{"formula": "Al4Rh2Mn", "sg": "No. 123", "case": "on the lattice of MnRh2Cd4", "xc": "r2SCAN+rVV10", "net magnetization [μ_B/atom]": 0.00}
{"formula": "CrMg2N3", "sg": "No. 15", "xc": "r²SCAN", "net magnetization [μ_B/atom]": 0.17}
{"formula": "CB4Cl6O", "sg": "No. 160", "case": "at 1 GPa", "xc": "r2SCAN+D3(BJ)", "mean atomic volume [Å^3/atom]": 19.7, "measured": "CB4Cl6O (R3m) at ambient pressure: volume = 22.69 Å³/atom (292 K, diffraction)"}
{"formula": "Y5CSe4", "sg": "No. 87", "xc": "MACE-MPA-0 (machine-learned potential)", "formation energy [eV/atom]": -1.58}
{"formula": "tellurobismuthite (Bi2Te3)", "case": "+1.6% uniaxial strain along [0001]", "xc": "DFT-LDA", "mean atomic volume [Å^3/atom]": 33.4, "measured": "unstrained Bi2Te3 (R-3m): volume = 33.95 Å³/atom (diffraction)"}
{"formula": "Sc4AsTe2Se", "sg": "No. 139", "xc": "GGA-PBEsol", "mean atomic volume [Å^3/atom]": 22.4}
{"formula": "Ge2Sn3ZnO6", "sg": "No. 99", "xc": "EV93", "calculated E_gap [eV]": 0.87}
{"formula": "TaGdO4", "sg": "No. 88", "xc": "HSE", "m_h* (harmonic average over directions) [m_e]": 1.916, "maximum local spin moment [μB]": 6.946}
{"formula": "Ni2AgCuIn2", "sg": "P3m1", "xc": "MACE-MPA-0 (machine-learned potential)", "lowest optical phonon frequency at Γ (imaginary shown as negative) [cm⁻¹]": 74.50}
{"formula": "Cs3ClBr2", "sg": "P-3m1", "xc": "DFT-LDA", "remark": "without LO-TO splitting", "highest phonon wavenumber at q = 0 (without LO–TO splitting) [cm⁻¹]": 138}
{"formula": "MgHf4N5", "sg": "Immm", "xc": "r2SCAN+SOC", "remark": "doubtful: it includes the strain energy of another functional's geometry", "formation energy [eV/atom]": -1.81}
{"formula": "In4CuCo2", "sg": "No. 12", "xc": "r²SCAN", "formation energy [eV/atom]": 0.20}